DFT results

crystal	space group	functional	calculated bandgap energy [eV]	expt.
Ba2Bi2O5	Ima2	HSE	2.74	-
MoSSe	Pnma	HSE	0.00	MoSSe (P3m1): band gap 1.96 eV (film, 1 layer, 13 K, scanning tunnelling spectroscopy)
Nb2W2O11	R-3m	GGA-PBEsol	2.23	-
Al7N2P4As	R3m	HISS	0.89	-
MgZnInSn	P3m1	HSE	0.00	-
GaAl2BP4	P3m1	r²SCAN-L	0.96	-
BaAg2Al3	P6/mmm	HSE	0.00	-
InGaV2O8	C2/m	PBEsol0	5.41	-